Computed values

| formula | space group | case | method | atomic volume [Å3/atom] | experiment |
|---|---|---|---|---|---|
| VW3Se7Te | P3m1 | - | r²SCAN+D3(BJ) | 21.0 | - |
| 4H-Ag | P63/mmc | -2% uniaxial deformation along [11-20] | PBEsol | 16.5 | unstrained Ag (P63/mmc): volume = 18.04 Å³/atom (diffraction) |